{"formula": "orthorhombic titanium vanadium oxide TiVO4", "sg": "No. 31", "case": "under +2.25% shear between [001] and [100]", "xc": "GGA-PBEsol", "remark": "doubtful: the gap is so narrow that the bands may be crossed or inverted", "computed band gap Eg [eV]": 0.04}
{"formula": "rhombohedral TlBiS2 (thallium bismuth sulfide)", "sg": "No. 166", "xc": "HSE06@PBE", "computed minimum vertical band gap [eV]": 0.623, "experiment": "band gap = 0.4 eV"}
{"formula": "CoCuGeSi", "sg": "Pmc21", "case": "-2.4% uniaxial strain along [010]", "xc": "GGA-PBEsol", "volume per atom [Å3/atom]": 12.8}
{"formula": "orthorhombic tungsten molybdenum oxide W3MoO12", "sg": "No. 25", "case": "ε_biax = -0.8% in the (001) plane", "xc": "GGA-PBEsol", "energy relative to the unstrained structure [meV/atom]": 2.456, "mean in-plane normal stress in the tension-positive convention [GPa]": -3.441}
{"formula": "orthorhombic YCrO3 (yttrium chromite)", "sg": "No. 62", "case": "ε_biax = +1% in the (100) plane", "xc": "r²SCAN", "remark": "not the ground state", "a-axis length [Å]": 5.499, "cell length b [Å]": 7.628, "lattice parameter c [Å]": 5.299, "D_calc [g cm⁻³]": 5.645, "mean distance to the closest neighbouring atom [Å]": 2.046, "shortest Y nearest-neighbour distance [Å]": 2.241, "experiment": "YCrO3 (orthorhombic distorted perovskite, Pnma): a = 5.244, b = 5.524, c = 7.536 Å (ceramic, 300 K, Pbnm setting, powder XRD, on the paper's own axes); unstrained YCrO3 (Pnma): density = 5780 kg/m³"}
{"formula": "Ta3AlC2 MAX phase", "xc": "LDA", "mean density of states in a window of roughly ±0.4 eV centred on EF [states/eV per atom]": 0.210}
{"formula": "rhombohedral NaTaO3 (sodium tantalate)", "sg": "No. 161", "xc": "GGA-PBEsol", "mean high-frequency relative permittivity": 5.278, "directionally averaged long-wavelength refractive index": 2.297, "birefringence (ne − no)": 0.016}
{"formula": "tetragonal Ni2 S1 Se1", "sg": "No. 99", "xc": "LDA", "remark": "doubtful: it relaxed to a cell whose proportions differ from the given one's by over 8%", "c44 [GPa]": 30.26, "Poisson's ratio (Voigt–Reuss–Hill average)": 0.288}
{"formula": "rhombohedral cadmium zinc telluride CdZnTe2", "sg": "No. 160", "case": "ε_biax = -2.25% in the (0001) plane", "xc": "MACE-MPA-0 (machine-learned potential)", "lowest zone-center optical phonon frequency (negative if imaginary) [cm⁻¹]": 31.42}
{"formula": "Ga4B3P7", "sg": "Cm", "xc": "PET-OMAD-S (machine-learned potential)", "bulk modulus B0 [GPa]": 106}
{"formula": "wurtzite aluminum phosphide", "sg": "No. 186", "case": "under 8 GPa pressure", "xc": "LDA", "ε(0)": 10.3, "experiment": "AlP (zincblende, F-43m) at ambient pressure: static permittivity = 9.8 (298 K)"}
{"formula": "CuAl3", "sg": "P63/mmc", "xc": "r²SCAN+D3(BJ)", "remark": "doubtful", "mean density of states in a window of roughly ±0.2 eV centred on EF [states/eV per atom]": 0.365}
{"formula": "cubic Ge1 Si1", "sg": "No. 216", "case": "lattice parameters set to SiSn values", "xc": "MACE-MPA-0 (machine-learned potential)", "Voigt–Reuss–Hill shear modulus [GPa]": 24.78, "Hill-averaged Young's modulus [GPa]": 55.85, "c11 [GPa]": 52.25, "c12 [GPa]": 11.28, "c44 [GPa]": 28.14, "Poisson's ratio (Voigt–Reuss–Hill average)": 0.127}
{"formula": "trigonal copper aluminum gallium oxide Cu2AlGaO4", "sg": "No. 164", "xc": "GGA-PBEsol", "D_calc [g cm⁻³]": 5.726, "mean distance to the closest neighbouring atom [Å]": 1.875, "a-axis length [Å]": 2.912, "lattice parameter c [Å]": 11.37, "average of the 6 shortest interatomic distances from the Al site [Å]": 1.930}
{"formula": "orthorhombic lithium sulfide Li8S", "sg": "No. 71", "xc": "TPSS", "remark": "doubtful: it includes the strain energy of another functional's geometry", "formation energy [eV/atom]": -0.35}
{"formula": "Sn4SSe7", "sg": "P3m1", "xc": "rev-vdW-DF2", "remark": "doubtful: the gap is so narrow that the bands may be inverted", "mh* (harmonic average over directions) [m_e]": 0.506}